According to Stillinger-Weber (force field), Hg2S4SeZn3 [R3m, no. 160] has a C44 of 26.14 GPa, a Poisson's ratio νH in the Hill approximation of 0.338, a vL (polycrystal) of 4.487 km s⁻¹, a transverse sound velocity vt of the polycrystalline aggregate of 2.221 km s⁻¹ and a Debye temperature from elastic constants of 262.8 K.

According to GFN1-xTB (tight binding), ordered InP0.5As0.5 [P3m1, no. 156] has a C44 of 14.96 GPa, a Poisson's ratio νH in the Hill approximation of 0.358, an estimated Vickers hardness (empirical correlation) of 2.876 GPa, a vL (polycrystal) of 4.101 km s⁻¹, a transverse sound velocity vt of the polycrystalline aggregate of 1.930 km s⁻¹ and a Debye temperature from elastic constants of 214.9 K.

At the PBE+D3(BJ) level, ZrSe2 (zirconium(IV) selenide) [P-3m1, no. 164] (remark: doubtful) shows a C44 of 15.62 GPa and a Poisson's ratio νH in the Hill approximation of 0.187.

At the PBEsol+D3(BJ) level, AsCd2I [P3m1, no. 156] (remark: doubtful) shows a C44 of 0.39 GPa and a Poisson's ratio νH in the Hill approximation of 0.432.

According to PBE, ordered Cd0.6Hg0.4Te [R3m, no. 160] has a C44 of 10.95 GPa, a Poisson's ratio νH in the Hill approximation of 0.338, a vL (polycrystal) of 2.868 km s⁻¹, a transverse sound velocity vt of the polycrystalline aggregate of 1.420 km s⁻¹ and a Debye temperature from elastic constants of 143.0 K.

According to LDA, VCoSi [F-43m] has a C44 of 113.3 GPa.

According to MACE-MPA-0 (machine-learned potential), Cr3Mo4N8Ti [P3m1, no. 156] has a C44 of 150.6 GPa, a Poisson's ratio νH in the Hill approximation of 0.298, a vL (polycrystal) of 8.681 km s⁻¹, a transverse sound velocity vt of the polycrystalline aggregate of 4.659 km s⁻¹ and a Debye temperature from elastic constants of 733.2 K.

At the PBE level, rock-salt titanium(III) nitride shows a C44 of 163.2 GPa, a Poisson's ratio νH in the Hill approximation of 0.228, a vL (polycrystal) of 9.924 km s⁻¹, a transverse sound velocity vt of the polycrystalline aggregate of 5.892 km s⁻¹ and a Debye temperature from elastic constants of 914.6 K. In experiments on it, the C44 is 170 GPa (cubic), the Poisson's ratio is 0.222 (ceramic, hot isostatically pressed at 180 MPa, about 99.3% dense, vibrating discs), the longitudinal speed of sound is 9.4 km/s (Brillouin scattering), the transverse speed of sound is 5.72 km/s (Brillouin scattering) and the Debye temperature is 650 K.

At the PET-OMat-S (machine-learned potential) level, Co4GaMn2Tl [R-3m, no. 166] shows a C44 of 66.57 GPa.

According to PBEsol, MgCuSn [F-43m] has a C44 of 40.21 GPa, a Poisson's ratio νH in the Hill approximation of 0.271, a vL (polycrystal) of 4.609 km s⁻¹, a transverse sound velocity vt of the polycrystalline aggregate of 2.582 km s⁻¹ and a Debye temperature from elastic constants of 318.4 K.

According to CHGNet 0.3.0 (machine-learned potential), PdAg3 [P-6m2] has a C44 of 16.97 GPa, a Poisson's ratio νH in the Hill approximation of 0.411, a vL (polycrystal) of 3.454 km s⁻¹, a transverse sound velocity vt of the polycrystalline aggregate of 1.343 km s⁻¹ and a Debye temperature from elastic constants of 175.5 K.

According to r2SCAN+D4, blue gold (AuIn2) has a C44 of 26.27 GPa, a Poisson's ratio νH in the Hill approximation of 0.357, a vL (polycrystal) of 3.198 km s⁻¹, a transverse sound velocity vt of the polycrystalline aggregate of 1.507 km s⁻¹ and a Debye temperature from elastic constants of 176.5 K. Measurements on it find a Debye temperature of 187 K (CaF2 type, calorimetric, from 1.4-4.2 K heat capacity, low-temperature calorimetry).

According to LDA, CdHgSSe [R3m] has a C44 of 13.80 GPa.

At the PET-OMat-S (machine-learned potential) level, C2NbSi [P3m1, no. 156] shows a C44 of 25.03 GPa.

According to SevenNet-0 (machine-learned potential), Ba2AlTaO6 (barium aluminum tantalate) [P4/mmm, no. 123] has a C44 of 111.0 GPa.

At the PET-OMat-S (machine-learned potential) level, Co8MoNi [P3m1, no. 156] shows a C44 of 80.45 GPa.

According to MACE-MPA-0 (machine-learned potential), Ca2GeO6Ti [R3, no. 146] has a C44 of 50.47 GPa.

According to MACE-MPA-0 (machine-learned potential), Co3Ni3Ru2 [P4mm, no. 99] has a C44 of 133.4 GPa.

According to PET-MAD-S 1.6 (machine-learned potential), GaN5Y4 [R3m, no. 160] has a C44 of 29.20 GPa, a Poisson's ratio νH in the Hill approximation of 0.366, a vL (polycrystal) of 5.830 km s⁻¹, a transverse sound velocity vt of the polycrystalline aggregate of 2.679 km s⁻¹ and a Debye temperature from elastic constants of 350.1 K.

At the PET-OMAD-S (machine-learned potential) level, LiI (lithium iodide) [P63mc, no. 186] shows a C44 of 3.38 GPa, a Poisson's ratio νH in the Hill approximation of 0.387, a vL (polycrystal) of 2.337 km s⁻¹, a transverse sound velocity vt of the polycrystalline aggregate of 1.003 km s⁻¹ and a Debye temperature from elastic constants of 106.6 K. In the lab, LiI (Fm-3m) shows a Poisson's ratio of 0.264 (single crystal, 300 K). In the lab, LiI (NaCl structure, Fm-3m) shows a longitudinal speed of sound of 2.844 km/s (polycrystal, derived from elastic constants and density, VRH average), a transverse speed of sound of 1.609 km/s (polycrystal, derived from elastic constants and density, VRH average) and a Debye temperature of 177 K (298 K, from elastic constants, from room-temperature elastic constants).

At the MACE-MPA-0 (machine-learned potential) level, CoCuGe2Mn2 [P-6m2, no. 187] shows a C44 of 40.33 GPa, a Poisson's ratio νH in the Hill approximation of 0.302, a vL (polycrystal) of 4.910 km s⁻¹, a transverse sound velocity vt of the polycrystalline aggregate of 2.615 km s⁻¹ and a Debye temperature from elastic constants of 368.0 K.

According to PET-OMAD-S (machine-learned potential), ordered Sc0.5In0.5N [P4/mmm, no. 123] has a C44 of 118.1 GPa.

According to PET-OMat-S (machine-learned potential), BiInN2 [R-3m] has a C44 of 56.58 GPa, a Poisson's ratio νH in the Hill approximation of 0.330, a vL (polycrystal) of 4.863 km s⁻¹, a transverse sound velocity vt of the polycrystalline aggregate of 2.447 km s⁻¹ and a Debye temperature from elastic constants of 331.3 K.

At the MACE-MPA-0 (machine-learned potential) level, Al2O6SnSr [P-3m1, no. 164] shows a C44 of 89.06 GPa.

According to PBE, CaF2-type cobalt disilicide has a C44 of 84.84 GPa, a Poisson's ratio νH in the Hill approximation of 0.339, a vL (polycrystal) of 7.329 km s⁻¹, a transverse sound velocity vt of the polycrystalline aggregate of 3.615 km s⁻¹ and a Debye temperature from elastic constants of 515.0 K. Experiment gives CoSi2 (Fm-3m) a C44 of 84 GPa (single crystal, 298 K, ultrasonic) and a Debye temperature of 520 K (calorimetric, low-temperature specific heat).

At the SevenNet-0 (machine-learned potential) level, Co2Fe2Ni [R3m, no. 160] shows a C44 of 44.14 GPa.

At the LDA level, GeSSe [P3m1, no. 156] shows a C44 of 12.38 GPa and a Poisson's ratio νH in the Hill approximation of 0.316.

According to PET-MAD-S 1.6 (machine-learned potential), CaPb3Se2S2 [P4/mmm] has a C44 of 18.13 GPa.

At the MACE-MPA-0 (machine-learned potential) level, O2SSr3 [P-3m1, no. 164] shows a C44 of 42.41 GPa, a Poisson's ratio νH in the Hill approximation of 0.253, a vL (polycrystal) of 5.163 km s⁻¹, a transverse sound velocity vt of the polycrystalline aggregate of 2.970 km s⁻¹ and a Debye temperature from elastic constants of 357.6 K.

According to MACE-MPA-0 (machine-learned potential), ZrW4C5 [P-6m2] has a C44 of 143.5 GPa.

According to PBE, Hg3SSe2 [I-4m2, no. 119] (cell parameters taken from Cd3SSe2) has a C44 of 19.68 GPa, a Poisson's ratio νH in the Hill approximation of 0.388, a vL (polycrystal) of 3.037 km s⁻¹, a transverse sound velocity vt of the polycrystalline aggregate of 1.302 km s⁻¹ and a Debye temperature from elastic constants of 143.0 K.

According to PET-MAD-S 1.6 (machine-learned potential), ordered Hf0.5Ti0.5N [P-6m2, no. 187] has a C44 of 154.0 GPa, a Poisson's ratio νH in the Hill approximation of 0.183, a vL (polycrystal) of 6.950 km s⁻¹, a transverse sound velocity vt of the polycrystalline aggregate of 4.331 km s⁻¹ and a Debye temperature from elastic constants of 648.5 K.